[PET-OMAD-S (machine-learned potential)] HfPd (#63): average volume per atom = 18 Å³/atom
[GGA-PBEsol] ScHf2TaO8 (#82): average volume per atom = 11 Å³/atom
[EAM (force field)] FePtNi (#156), +2% biaxial strain in the (0001) plane: average volume per atom = 12 Å³/atom
[r²SCAN] WN2 (#187): average volume per atom = 10 Å³/atom [measured: WN2 (R-3m): volume 13.18 Å³/atom (diffraction)]
[r2SCAN+D3(BJ)] NbW3S8 (#25), +2.4% biaxial strain in the (010) plane: average volume per atom = 19 Å³/atom
[GGA-PBE] SiTeO4 (#65), at 5 GPa: average volume per atom = 11 Å³/atom
[EAM (force field)] L10 NiPt (#123): average volume per atom = 13 Å³/atom
[DFT-LDA] TiMoSTe3 (#156), -2.25% uniaxial strain along [0001]: average volume per atom = 23 Å³/atom
[GGA-PBE] AuInTe2 (#156): average volume per atom = 35 Å³/atom
[GGA-PBEsol] CuPt-ordered InGaAs2 (#160), -1% biaxial strain in the (0001) plane: average volume per atom = 25 Å³/atom
[PET-OMAD-S (machine-learned potential)] B2 CsBr, at 3 GPa: average volume per atom = 33 Å³/atom
[GGA-PBEsol] In3Al3N5P (#156), +0.75% biaxial strain in the (0001) plane: average volume per atom = 15 Å³/atom